Calculated properties

r2SCAN+U+rVV10 gives TiFeF₈ in Cmmm, orthorhombic an average volume per atom of 12 A^3/atom. r2SCAN+rVV10 predicts that Na2CuF4 in P21/c has an average volume per atom of 12 A^3/atom. When it is measured, the volume is 12.26 Å³/atom (diffraction).